[DFT (PBE)] ordered Si0.5Ge0.5 (Imm2, no. 44): VRH shear modulus G = 55.01 GPa, Hill Young's modulus EH = 132.5 GPa
[DFT (PBEsol)] orthorhombic CaCl2 (Pnnm, no. 58): V/N = 27 Å³/atom [measured: volume = 28.09 Å³/atom (diffraction)]
[DFT-LDA] Ga1 Li2 O4 V1 (C2/m, no. 12): theoretical bandgap energy = 0.0 eV
[DFT (PBEsol)] Ga2 In1 N3 (Cm, no. 8), +3% biaxial strain parallel to (001): maximum distance from N to its first-shell neighbors = 2.170 Å, lattice strain perpendicular to the (001) planes = -1.753 %
[DFT (PBEsol)] Mn2OS (P21/m): smallest first-neighbour distance of oxygen = 2.057 Å, maximum distance from O to its first-shell neighbors = 2.194 Å
[HSE03] ordered AlP0.75As0.25 (R3m, no. 160): theoretical direct gap Eg,dir = 2.841 eV
[RPBE] Ge1 In2 Li1 (F-43m, no. 216) (remark: doubtful): N(E) within ~0.2 eV of EF = 0.538 states/eV per atom, average electron speed at the Fermi level = 7.534 10⁵ m/s
[GW (G0W0@PBEsol)] Ge1 O4 Zr1 (Cmmm, no. 65): theoretical direct gap Eg,dir = 3.026 eV
[optB86b-vdW] Fe4 La1 Sb12 (Im-3, no. 204): highest spin moment of any atom = 0.340 μ_B
[DFT (PBEsol)] Ag9 Au1 In1 Sn1 (P4mm, no. 99), uniaxial strain ε = -1% along [001]: V/N = 17 Å³/atom
[DFT (PBEsol)] Nb2TiVS8 (Cm), +1% biaxial strain in the (001) plane: magnetic moment = 0.1 μB per atom
[hybrid DFT (HSE06)] ordered HgS0.5Te0.5 (P3m1, no. 156), +1% biaxial strain parallel to (0001): theoretical bandgap energy = 0.0 eV
[SevenNet-0 (machine-learned potential)] Fe1 Mn1 Ni5 Pt1 (Pmmm, no. 47): V/N = 12 Å³/atom
[DFT (PBE)] S2 Se2 Te1 Zn5 (R3m, no. 160), +1.6% biaxial strain parallel to (10-10): unit cell dimension c = 50.38 Å, D_calc = 4.721 g/cm3, average nearest-neighbor distance ⟨dNN⟩ = 2.439 Å, smallest first-neighbour distance of sulfur = 2.363 Å, maximum distance from S to its first-shell neighbors = 2.457 Å, lattice strain perpendicular to the (10-10) planes = -1.177 %
[PBE+D3(BJ)] ordered Hf0.5Zr0.5S2 (P2/m, no. 10), under +4.5% shear between [010] and [100] (remark: without LO-TO splitting): highest phonon wavenumber at q = 0 (without LO–TO splitting) = 329 cm⁻¹
[DFT (r2SCAN)] Pb2HfZrO6 (P4/mmm): theoretical bandgap energy = 2.9 eV
[DFT (PBE)] In2ZnSnO4 (P-3m1) (remark: doubtful): N(E) within ~0.2 eV of EF = 0.330 states/eV per atom
[EAM (force field)] PtCu2Co2 (R3m): stiffness matrix element C44 = 45.56 GPa, Poisson's ratio (Voigt–Reuss–Hill average) = 0.350, isotropic aggregate VP = 4.247 km/s, transverse acoustic velocity vT in polycrystalline form = 2.039 km/s, elastic-constant Debye temperature TD = 297.4 K
[DFT (PBEsol)] TiVO4 (Pmn21), +6.75% shear strain between [001] and [100]: average nearest-neighbor distance ⟨dNN⟩ = 1.796 Å, smallest first-neighbour distance of oxygen = 1.708 Å, maximum distance from O to its first-shell neighbors = 1.948 Å
[GFN1-xTB (tight binding)] Al1 Ga1 In1 P3 (P3m1, no. 156), -1% biaxial strain parallel to (10-10): strain energy = 1.900 meV per atom, mean biaxial stress (tension positive) = -1.335 GPa
[DFT (PBEsol)] Ba1 O6 Sn1 Sr1 Zr1 (F-43m, no. 216): cell parameter a = 8.248 Å, D_calc = 6.283 g/cm3, average nearest-neighbor distance ⟨dNN⟩ = 2.228 Å
[EAM (force field)] CoNi (P4/mmm), -0.75% biaxial strain in the (001) plane: strain energy = 1.162 meV per atom, mean biaxial stress (tension positive) = -2.225 GPa
[GFN1-xTB (tight binding)] As2 In3 P1 (Imm2, no. 44): bulk modulus B0 = 58 GPa
[DFT (PBE)] K1 O12 P3 Sn4 (R3c, no. 161), -2.4% biaxial strain parallel to (0001): average electron effective mass = 1.50 m₀